Simulation summary

According to PET-OMat-S (machine-learned potential), tetragonal Fe6PtNi (P4/mmm, no. 123) (uniaxial [110] strain of -0.75%) (remark: doubtful: it relaxed to a cell whose proportions differ from the given one's by over 8%) has a ΔE vs. the undeformed cell of 0.176 meV per atom and a σ (uniaxial, tension positive) of -0.633 GPa.
At the DFT-PBE level, tetragonal IrNiGe4 (I4/mcm, no. 140) shows a maximum atom-resolved spin moment of 0.000 Bohr magnetons.
According to DFT-PBE, trigonal SnSiGe2 (P3m1, no. 156) (biaxially strained by -1% in the (0001) plane) has a lattice strain perpendicular to the (0001) planes of 0.365 %.
At the DFT (LDA) level, rhombohedral Ca2SbF (R-3m, no. 166) shows a calculated band-gap energy of 0.73 eV.
As measured, Gd2O3 (Ia-3) has a = 10.79 Å and a density of 7.407 g/cm³ (body-centred cubic, 288 K). According to DFT-PBE, cubic Gd2O3 (Ia-3, no. 206) has a lattice parameter a of 10.85 Å, a ρ of 7.533 g cm⁻³ and a ⟨dNN⟩ of 2.305 Å.
At the PET-MAD-S 1.6+D3(BJ) (machine-learned potential) level, tetragonal Al2AsSb (P-4m2, no. 115) shows a formation enthalpy of -0.38 eV per atom.
In the lab, SnSe (Fm-3m) shows a volume of 27.27 Å³/atom (diffraction). At the PBE+SOC level, NaCl-type SnSe shows a volume of 27.7 Å^3/atom.
In the lab, Mo3Si (Pm-3n) shows a density of 8.97 g/cm³ (cubic, theoretical density) and a = 4.89 Å (cubic). According to DFT-PBEsol, Cr3Si-type Mo3Si has a ρ of 9.153 g cm⁻³, a ⟨dNN⟩ of 2.501 Å, a lattice parameter a of 4.858 Å and an average of the 14 shortest interatomic distances from the Mo site of 2.823 Å.